Calculated properties

According to LDA, BSe in Fm-3m has a computed E_g of 0.00 eV.
According to HSE06+D3(BJ), C4H8N10O8 in P-1 has a computed direct gap E_g,dir of 3.908 eV.
In the lab, C7H6Cl4N2O2 (Cc) at ambient pressure shows a volume of 13.28 Å³/atom (295 K, diffraction). At the HSE06+D3 level, C7H6Cl4N2O2 in Cc, #9 (at p = 8 GPa) shows an average volume per atom of 10.2 Å3/atom.
At the r2SCAN level, NaCN in Cc, #9 (at p = 0.5 GPa) shows an average volume per atom of 15.7 Å3/atom.
At the r2SCAN level, ScCuPb in P-62m, #189 (+0.8% equibiaxial strain in (10-10)) shows a unit-cell edge length c of 4.413 angstrom, a density of 8.683 g/cm³, an average distance from each atom to its closest neighbor of 2.800 angstrom, a shortest Pb nearest-neighbour distance of 2.701 angstrom, a longest Pb bond length in the first coordination shell of 2.991 angstrom and a strain perpendicular to the (10-10) plane of -0.704 %.
At the r2SCAN level, Ta4Au in I4/m, #87 shows a density of 17.13 g/cm³, an average distance from each atom to its closest neighbor of 2.833 angstrom, a cell length a of 7.153 angstrom, a unit-cell edge length c of 3.490 angstrom and an average distance from the Au site to its 14 nearest neighbors of 3.058 angstrom.
Experimentally, Ni3Sn (Fm-3m) has a = 5.98 Å (Fe3Al type (D0_3)). According to r2SCAN, Ni3Sn in Fm-3m, #225 has a cell length a of 5.869 angstrom, a density of 9.685 g/cm³, an average distance from each atom to its closest neighbor of 2.541 angstrom, a shortest Ni nearest-neighbour distance of 2.541 angstrom and a longest Ni bond length in the first coordination shell of 2.541 angstrom.
According to LAK, Sc2Zn in I4/mmm, #139 has a computed E_g of 0.00 eV.
According to PBEsol, Rh4CoAl5 in P4/mmm has a near-Fermi-level density of states (DOS, window half-width ≈ 0.2 eV) of 0.279 states/eV per atom.
According to r2SCAN, Zr3NbMg2C2 in P3m1, #156 has an average volume per atom of 18.3 Å3/atom.
According to SevenNet-0 (machine-learned potential), La5Sn2O12 in C2/m, #12 has a formation energy per atom of -2.88 eV/atom.
According to PET-OMat-S (machine-learned potential), Zr2VTe4 in P-1, #2 has a formation energy per atom of -0.74 eV/atom.
According to MACE-MPA-0 (machine-learned potential), Sc2Mn2Ga2C in C2/m, #12 has an average volume per atom of 14.7 Å3/atom.
According to PBEsol, Pd2CuGa in P4/mmm, #123 has a c13 of 155.5 GPa, a c33 of 223.8 GPa, a c44 of 94.27 GPa, a polycrystalline Poisson's ratio ν (Hill average) of 0.328, an aggregate compressional wave velocity V_P of 5.078 km/s and a transverse sound velocity v_t of the polycrystalline aggregate of 2.568 km/s.
At the SCAN level, InSeBr in P3m1, #156 (remark: doubtful: it includes the strain energy of another functional's geometry) shows a structural energy difference relative to the P63mc form of 1.84 meV/atom.
At the PBEsol level, Sn2InTe4 in P2/m, #10 shows a near-Fermi-level density of states (DOS, window half-width ≈ 0.2 eV) of 0.366 states/eV per atom, a G_VRH of 19.01 GPa, an isotropic Young's modulus in the Voigt–Reuss–Hill (VRH) scheme of 48.38 GPa, a polycrystalline Poisson's ratio ν (Hill average) of 0.272, an aggregate compressional wave velocity V_P of 3.071 km/s and a transverse sound velocity v_t of the polycrystalline aggregate of 1.718 km/s.
At the r2SCAN level, ZrVSi2O7 in C2, #5 (spins antiparallel between neighbouring (110) planes) shows a density of 4.001 g/cm³ and an average distance from each atom to its closest neighbor of 1.711 angstrom.
According to rVV10, C20H10N4O2 in P-1, #2 has a cell length a of 3.691 angstrom, a length of lattice vector b of 6.617 angstrom, a unit-cell edge length c of 14.76 angstrom, a density of 1.576 g/cm³ and an average distance from each atom to its closest neighbor of 1.179 angstrom.
At the evGW@r2SCAN level, Mg2Be4Se3Te3 in P3m1 shows a computed direct gap E_g,dir of 2.956 eV.
At the HSE06 level, UCoAs2 in P4/nmm, #129 shows a near-Fermi-level density of states (DOS, window half-width ≈ 0.2 eV) of 0.318 states/eV per atom, a spin polarization near the Fermi level of 0.33 % and a maximum site-projected spin moment of 1.569 μB.
At the PBEsol+DMFT level, MnPt4CoNi3 in Imm2, #44 ((001)-plane biaxial strain: +3%, cell clamped out of plane) shows a maximum long-time d-shell magnetic moment in the paramagnetic phase of 3.765 μB and a largest instantaneous d-shell moment m_inst of 3.901 μB.
According to LDA, CoNiW2P4 in P-3m1, #164 (at p = 1.5 GPa) has an average volume per atom of 12.8 Å3/atom.
According to HSE06, Cd3ZnS3Te in P3m1 (at 4 GPa) has a computed E_g of 0.68 eV.
At the vdW-DF level, Na5H4F in R-3m, #166 (-0.5% equibiaxial strain in (0001)) shows a hole effective mass m_h* harmonically averaged over directions of 2.447 m_e, a ΔE vs. the undeformed cell of 0.144 meV/atom and a mean biaxial stress (tension positive) of -0.327 GPa.
At the PBEsol level, ThTeF2 in Pmmn, #59 shows a B_0 of 101 GPa.
According to PBEsol, Pt3Ni in P4/mmm, #123 (+1.6% strain applied along the [001] axis) has a cell length a of 2.713 angstrom, a unit-cell edge length c of 7.622 angstrom, a density of 19.06 g/cm³, an average distance from each atom to its closest neighbor of 2.628 angstrom, a shortest Pt nearest-neighbour distance of 2.599 angstrom and a longest Pt bond length in the first coordination shell of 2.813 angstrom.
At the r2SCAN level, Ag5In2Sn2 in P-3m1 (at 0.5 GPa) (remark: doubtful: the average over energy may be far from the value at the Fermi level itself, and can even change the other way) shows a near-Fermi-level density of states (DOS, window half-width ≈ 0.2 eV) of 0.325 states/eV per atom.
According to PET-OMat-S (machine-learned potential), ZnSiP2 in Aem2 has an average volume per atom of 19.4 Å3/atom.
According to mTASK, NaLiRaSnSe4 in I-4, #82 (-2.4% equibiaxial strain in (001)) has a strong-absorption onset (α = 10 μm⁻¹) of 3.827 eV, a R at 589 nm of 12.59 %, a refractive index at a wavelength of 589 nm of 2.100, a k (589 nm) of 0.000, a refractive index at a wavelength of 193 nm of 2.541 and a k (193 nm) of 0.957.
According to PET-OMat-S (machine-learned potential), Mo2RhNi5 in Amm2, #38 has a formation energy per atom of -0.07 eV/atom.
At the r2SCAN level, CuTi2Sb3 in P-4m2, #115 (under +3.6% shear between [100] and [001]) shows an average distance from each atom to its closest neighbor of 2.773 angstrom, a shortest Sb nearest-neighbour distance of 2.671 angstrom and a longest Sb bond length in the first coordination shell of 3.000 angstrom.
Experiment gives unstrained PdGe (Pnma) a volume of 15.75 Å³/atom (diffraction). According to SevenNet-0 (machine-learned potential), orthorhombic PdGe (-2.4% equibiaxial strain in (001)) has an average volume per atom of 16.4 Å3/atom.